Simulation summary

formula	space group	system	theory	remark	calculated band gap [eV]	lab value
HfSSe	C2/m	under 1.5 GPa	r2SCAN+D3(BJ)	-	0.83	-
ZrAg2Ga	Fm-3m	-	SOGGA	-	0.00	-
NiBr2	Pa-3	-	HSE	not the ground state; doubtful	0.00	NiBr2 (R-3m): band gap 3.5 eV (single crystal, 100 K, photoconductivity)
Ni2SiS4	Fd-3m	-	DFT-LDA	-	0.00	-
bismuthinite (bismuth(III) sulfide)	-	(100)-plane biaxial strain: +3%	CAM-B3LYP	-	4.56	unstrained Bi2S3 (Pnma): band gap 1.3 eV (298 K)
VSn2SSe5	P3m1	-	SCAN+rVV10	-	0.00	-
LaCu3O4	Pm-3n	-	HSE	-	0.00	-
hexaiodobenzene (C6I6)	-	(001)-plane biaxial strain: -2.25%	OFR2	-	1.18	-